{"compound": "cubic In4Sb3Bi", "space_group": "P-43m", "system": "biaxially strained by +4.5% in the (001) plane, cell otherwise fixed", "method": "MACE-MPA-0 (machine-learned potential)", "remark": "without LO-TO splitting", "highest zone-center phonon [cm⁻¹]": 145}
{"compound": "rhombohedral Pb2Sn2S3Se", "space_group": "R-3m", "system": "-4.5% [0001] uniaxial strain, lateral dimensions fixed", "method": "MACE-MPA-0 (machine-learned potential)", "remark": "without LO-TO splitting", "highest zone-center phonon [cm⁻¹]": 238}
{"compound": "Ca2Zn3O5", "space_group": "R3m", "method": "rigid-ion Morse (force field)", "remark": "without LO-TO splitting", "highest zone-center phonon [cm⁻¹]": 708}
{"compound": "cubic ScCo2Zr", "space_group": "Fm-3m", "method": "HSE03", "remark": "without LO-TO splitting", "highest zone-center phonon [cm⁻¹]": 251}
{"compound": "tetragonal Ca8SnGeP2", "space_group": "I4/mmm", "method": "r²SCAN", "remark": "without LO-TO splitting", "highest zone-center phonon [cm⁻¹]": 224}
{"compound": "monoclinic HfZrNiS4", "space_group": "Cm", "system": "-1% equibiaxial strain in (001)", "method": "r²SCAN", "remark": "without LO-TO splitting", "highest zone-center phonon [cm⁻¹]": 382}
{"compound": "trigonal ScGaAl2N4", "space_group": "P3m1", "system": "+1% axial strain in the [0001] direction", "method": "GGA-PBEsol", "remark": "without LO-TO splitting", "highest zone-center phonon [cm⁻¹]": 754}
{"compound": "tetragonal Sc2AlN3", "space_group": "I4/mmm", "system": "external pressure of 1.5 GPa", "method": "r²SCAN", "remark": "without LO-TO splitting", "highest zone-center phonon [cm⁻¹]": 745}
{"compound": "anatase (titanium(IV) oxide)", "system": "+1.5% axial strain in the [100] direction", "measured": "unstrained TiO2 (anatase, I41/amd): highest zone-centre phonon 639 cm⁻¹ (powder, Raman)", "method": "PBEsol+U", "remark": "without LO-TO splitting", "highest zone-center phonon [cm⁻¹]": 640}
{"compound": "rhombohedral Ta3Nb3Ir2", "space_group": "R32", "method": "GGA-PBEsol", "remark": "without LO-TO splitting", "highest zone-center phonon [cm⁻¹]": 294}
{"compound": "trigonal Ga4P2AsSb", "space_group": "P3m1", "method": "HSE", "remark": "without LO-TO splitting", "highest zone-center phonon [cm⁻¹]": 368}
{"compound": "trigonal In2GaAlP4", "space_group": "P3m1", "system": "external pressure of 2 GPa", "method": "PET-MAD-S 1.6 (machine-learned potential)", "remark": "without LO-TO splitting", "highest zone-center phonon [cm⁻¹]": 451}
{"compound": "monoclinic In2ZnHfN4", "space_group": "Pm", "method": "GGA-PBEsol", "remark": "without LO-TO splitting", "highest zone-center phonon [cm⁻¹]": 666}
{"compound": "orthorhombic ZnHg2SSe2", "space_group": "Cmc21", "method": "PET-OMat-S (machine-learned potential)", "remark": "without LO-TO splitting", "highest zone-center phonon [cm⁻¹]": 281}
{"compound": "Mg2Zn2S3Se", "space_group": "P3m1", "method": "r²SCAN", "remark": "without LO-TO splitting", "highest zone-center phonon [cm⁻¹]": 390}
{"compound": "Zr2Rh6B", "space_group": "Fm-3m", "method": "PET-MAD-S 1.6 (machine-learned potential)", "remark": "without LO-TO splitting", "highest zone-center phonon [cm⁻¹]": 600}